HSE03 gives In1 N3 Sc2 [No. 139] (-1.5% (001) biaxial strain) a calculated electronic band gap of 1.31 eV. HSE06@PBE gives ordered Cd0.5Zn0.5Te [No. 156] (ε_[11-20] = -3%, uniaxial) a calculated electronic band gap of 1.25 eV. DFT-PBE predicts that IrCuAl [F-43m] has a calculated electronic band gap of 0.00 eV. DFT-r2SCAN gives zinc-blende ZnTe ((001) in-plane biaxial strain of +3%, no out-of-plane cell relaxation) a calculated electronic band gap of 1.42 eV. In the lab, unstrained ZnTe (F-43m) shows a band gap of 2.26 eV. DFT-PBEsol gives lithium tungstate [No. 227] (-2.4% (001) biaxial strain) a calculated electronic band gap of 4.57 eV. As measured, unstrained Li2WO4 (R-3) has an optical gap of 3.5 eV (indirect allowed Tauc fit, UV-Vis Kubelka-Munk Tauc plot). DFT-PBE predicts that Au1 Cu3 [No. 221] (at the lattice parameters of AuAg3) has a calculated electronic band gap of 0.00 eV. In experiments on unstrained Au1 Cu3 (Fm-3m), the band gap is 0 eV (a metal, no gap). GW (G₀W₀@PBE) gives w-aluminum nitride (+1.5% (0001) biaxial strain) a calculated electronic band gap of 5.68 eV. As measured, unstrained AlN (P63mc) has a band gap of 6.28 eV. DFT-PBEsol predicts that ordered In0.5Sc0.5N [No. 12] has a calculated electronic band gap of 1.45 eV. B3LYP gives Ga1 In3 Se2 Te2 [No. 156] (-3.6% (0001) biaxial strain) a calculated electronic band gap of 1.25 eV. DFT-PBEsol gives cubic silver oxide (ε_[110] = -0.75%, uniaxial) a calculated electronic band gap of 0.00 eV. Experimentally, unstrained Ag2O (Pn-3m) has a band gap of 1.2 eV (300 K). HSE06@PBE predicts that As1 Cl1 Li6 O5 [No. 216] (+0.75% (001) biaxial strain) has a calculated electronic band gap of 5.62 eV. PBE+D3(BJ) gives Au2 In3 Sn1 [No. 160] (ε_[1-100] = +0.5%, uniaxial) a calculated electronic band gap of 0.00 eV.